Q: What does GGA-PBE give for Ta2NbBiO10 (space group Pm)?
A: The volume is 14.9 Å³/atom.

Q: What does RPBE give for Ga2AlN3 (space group P3m1, No. 156) (at 16 GPa)?
A: The calculated smallest direct gap is 2.991 eV.
In the lab, Ga2AlN3 (alloy, P63mc) shows a band gap of 4.09 eV (film, photoluminescence peak).

Task: estimate the rVV10 result for MgSc2Se4 (space group Fd-3m) (on the lattice of MgSc2S4).
Answer: hole mass (harmonic mean over directions) 0.363 m_e

Task: estimate the MACE-MPA-0 (machine-learned potential) result for CuAu-type LiBi (uniaxial strain ε = +2.4% along [100]) (remark: without LO-TO splitting).
Answer: top optical phonon 237 cm-1

Q: What does PBE0@PBE give for Tl4SnS4 (space group P-43m, No. 215)?
A: The calculated smallest direct gap is 2.559 eV.
As measured, Tl4SnS4 (P21/c) has a band gap of 1.31 eV.

Q: What does PET-OMat-S (machine-learned potential) give for Li4LaNbN4 (space group P2/m, No. 10)?
A: The bulk modulus is 96 GPa.

Task: estimate the GGA-PBEsol result for ordered Mg0.5Hg0.5Te (space group P4/mmm, No. 123) (remark: doubtful).
Answer: mean Fermi velocity 7.106 10⁵ m/s

Q: What does PET-OMAD-S (machine-learned potential) give for PtGe3Se3Te (space group P4/mmm, No. 123) (uniaxial strain ε = -1% along [110])?
A: The energy relative to the unstrained cell is 0.285 meV/atom and the uniaxial stress, positive in tension is -0.445 GPa.

Q: What does r²SCAN give for β-quartz silica (uniaxial strain ε = +1.5% along [1-100])?
A: The mean electron mass is 0.52 m_e.
Experiment gives SiO2 (amorphous) an electron mass of 0.5 m_e (film, tunnelling effective mass, thermally grown thin oxide, Fowler-Nordheim tunnelling).

Task: estimate the r2SCAN+D3(BJ) result for CuC5N3H4S (space group P21) (-1% biaxial strain in the (001) plane) (remark: doubtful).
Answer: mean electron mass 6.94 m_e

Q: What does GGA-PBEsol give for V2SnSiH2 (space group Pmm2, No. 25)?
A: The density of states within about 0.2 eV of the Fermi level is 0.469 states/eV per atom.

Q: What does GW (G0W0 from PBE) give for c-silicon?
A: The calculated smallest direct gap is 3.212 eV.
As measured, Si (Fd-3m) has a smallest direct gap of 3.35 eV (crystalline silicon, E0' transition).